DFT (PBEsol) predicts that K3TaO8 (I-42m) ((001) plane strained biaxially by +1.5%) (remark: without LO-TO splitting) has a highest phonon wavenumber at q = 0 (without LO–TO splitting) of 899 cm^-1. Experimentally, unstrained K3TaO8 (I-42m) has a highest zone-centre phonon of 833 cm⁻¹ (powder, room-temperature Raman).
Stillinger-Weber (force field) gives Cd2STe (P-4m2) ((110) plane strained biaxially by +1%) (remark: without LO-TO splitting) a highest phonon wavenumber at q = 0 (without LO–TO splitting) of 359 cm^-1.
DFT (PBEsol) predicts that cuprite (cuprous oxide) (+1.5% uniaxial deformation along [110]) (remark: without LO-TO splitting) has a highest phonon wavenumber at q = 0 (without LO–TO splitting) of 664 cm^-1. In the lab, unstrained Cu2O (Pn-3m) shows a highest zone-centre phonon of 79 meV (Γ4- (Γ15-) mode).
DFT (PBEsol) predicts that orthorhombic perovskite barium metaplumbate (-0.5% uniaxial deformation along [100]) (remark: without LO-TO splitting) has a highest phonon wavenumber at q = 0 (without LO–TO splitting) of 595 cm^-1.
SevenNet-0 (machine-learned potential) gives La4InSnGe4 (P4/m) (remark: without LO-TO splitting) a highest phonon wavenumber at q = 0 (without LO–TO splitting) of 182 cm^-1.
DFT (PBEsol) predicts that niggliite (PtSn) (remark: without LO-TO splitting) has a highest phonon wavenumber at q = 0 (without LO–TO splitting) of 191 cm^-1.
SevenNet-l3i5 (machine-learned potential) predicts that HfTi4N5 (C2/m) (remark: without LO-TO splitting) has a highest phonon wavenumber at q = 0 (without LO–TO splitting) of 575 cm^-1.
SevenNet-l3i5 (machine-learned potential) predicts that RbYMn2O6 (P-6m2) (remark: without LO-TO splitting) has a highest phonon wavenumber at q = 0 (without LO–TO splitting) of 664 cm^-1.
DFT (PBE) gives KAlF4 (potassium tetrafluoroaluminate) (I-4m2) (shear strain of +3% between the [100] and [001] directions) (remark: without LO-TO splitting) a highest phonon wavenumber at q = 0 (without LO–TO splitting) of 760 cm^-1.
DFT (PBE) gives GeC2O6 (C222) (remark: without LO-TO splitting) a highest phonon wavenumber at q = 0 (without LO–TO splitting) of 1153 cm^-1.
DFT (PBE) predicts that NiZnInP (P3m1) (remark: without LO-TO splitting) has a highest phonon wavenumber at q = 0 (without LO–TO splitting) of 318 cm^-1.
MACE-MPA-0 (machine-learned potential) gives CoIr3Ni2Si3 (P3m1) (remark: without LO-TO splitting) a highest phonon wavenumber at q = 0 (without LO–TO splitting) of 367 cm^-1.